Simulation summary

Task: estimate the r²SCAN+rVV10 result for dimorphite (tetraarsenic trisulfide).
Answer: modulus of rigidity 6 GPa and E 16 GPa

Q: What does DFT-LDA give for AlNi4Pd5Ti2(113) in P4/mmm (non-spin-polarized)?
A: The specific surface energy is 2.27 J m⁻².

Task: estimate the DFT (PBEsol) result for Pt12Th(100) in I4/mmm.
Answer: specific surface energy 1.72 J m⁻²

Task: estimate the the study of a defect (r²SCAN+rVV10, against HSE06's band edges) result for the point defect H_{i} in Cd2Cl6Ru in R-3.
Answer: mid-gap defect formation energy in the most favourable chemical-potential limit 1.95 eV

Task: estimate the r2SCAN meta-GGA result for Hf4Co7Sn4 in P-43m.
Answer: enthalpy of formation -0.37 eV per atom

Q: What does r²SCAN+rVV10 give for the neutral point defect Va_{I} in AgCs4I3 in P4/mmm (remark: unsure)?
A: The M_tot(with vacancy) − M_tot(pristine) is 0.00 μB.

Q: What does r²SCAN+rVV10 give for Be3CrO6 in P-421m?
A: The magnetization M is 0.00 μB per atom.

Q: What does r2SCAN meta-GGA give for AlLiP4 in P41?
A: The enthalpy of formation is -0.42 eV per atom.

Task: estimate the r2SCAN meta-GGA result for ordered Ni4Ga0.5Al0.5 in P4/mmm.
Answer: modulus of rigidity 98 GPa and E 254 GPa

Task: estimate the HSE06 hybrid DFT result for O10Sn4Ti in P-1.
Answer: calculated electronic band gap 3.78 eV

Task: estimate the r2SCAN meta-GGA result for O8Te2Zr in P21 (non-spin-polarized).
Answer: V/N 11.9 A^3/atom

Task: estimate the r2SCAN meta-GGA result for Cu4Se3 in P63/m.
Answer: enthalpy of formation -0.16 eV per atom

Q: What does r2SCAN meta-GGA give for Hf3SiB4 in P-6m2 (element: Si)?
A: The E_surf for the lowest-energy termination of the most easily formed face is 2.67 J m⁻², the WF of the most easily formed facet in its most stable termination is 5.00 eV and the Si fraction of the lowest-energy surface in top view is 81 %.

Q: What does r²SCANh give for Ga16Al15Ge2As31 in R3m?
A: The ρ is 4.55 g/cm^3.

Task: estimate the r2SCAN meta-GGA result for Ir2Os in Cmcm.
Answer: modulus of rigidity 165 GPa and E 435 GPa

Q: What does DFT (PBEsol) give for ordered TiTa0.5Nb0.5C2 in I-4m2?
A: The calculated electronic band gap is 0.00 eV.

Task: estimate the DFT-LDA result for ordered K0.5Li0.5Sn in I41/acd.
Answer: modulus of rigidity 6 GPa and E 15 GPa

Task: estimate the PBEsol against the same mixture relaxed again result for Al3HO5 in Cc (compare: mixture).
Answer: PBEsol decomposition energy ΔE_decomp (compound minus competing-phase mixture) 33 meV per atom

Task: estimate the r²SCAN+rVV10 result for B6ErHoW in P6mm.
Answer: enthalpy of formation -0.63 eV per atom

Task: estimate the r2SCAN meta-GGA result for the (111) surface of Ca2TiO4 in Pbam.
Answer: specific surface energy 0.89 J m⁻²

Task: estimate the r2SCAN meta-GGA result for IrS2 in P-3m1.
Answer: V/N 17.6 A^3/atom
Measurements on IrS2 (Pnma) find a volume of 16.54 Å³/atom (diffraction).

Task: estimate the r²SCAN+rVV10 result for Li4Rb2S8SbV in P-42m.
Answer: V/N 23.8 A^3/atom

Task: estimate the r2SCAN meta-GGA result for InTa3(001) in P4/nmm.
Answer: specific surface energy 0.34 J m⁻²

Task: estimate the DD-RSH-CAM with spin-orbit coupling result for Al2GaN3 in P3m1.
Answer: calculated difference between the lowest direct and fundamental band gaps (E_dir − Eg) in DD-RSH-CAM 0.00 eV

Task: estimate the r²SCAN+rVV10 result for Rb4NaIn2TaSe8 in P42/nmc.
Answer: magnetization M 0.00 μB per atom

Q: What does r²SCAN+rVV10 give for CuHfKSe2Te in Cmcm?
A: The ρ is 6.05 g/cm^3, the signed distance to the hull of all other phases (positive above) is 19 meV per atom and the cohesive energy of the solid is 4.42 eV per atom.

Q: What does r2SCAN meta-GGA give for Bi2NTi2 in P-3m1?
A: The magnetization M is 0.00 μB per atom.

Q: What does r2SCAN meta-GGA give for ordered K1.2Li0.8BaMgH6 in P1?
A: The modulus of rigidity is 20 GPa and the E is 48 GPa.

Task: estimate the r²SCAN+U+rVV10 result for Ruddlesden–Popper La2O10Rb2Ti3(001).
Answer: valence band maximum below the vacuum level 3.63 eV

Task: estimate the an optimally tuned hybrid (PBE-based) result for Na3LiCd4Al4P8 in P1.
Answer: optimally tuned short-range exact-exchange fraction 22.5 % and spread Ω of the Wannier function used in the optimal tuning 3.35 Å²

Q: What does r2SCAN meta-GGA give for Ir5Ni2Pt2 in P-3m1?
A: The enthalpy of formation is -0.02 eV per atom.

Q: What does r2SCAN meta-GGA give for ordered In0.5Al1.5O3 in Pna21?
A: The enthalpy of formation is -2.90 eV per atom.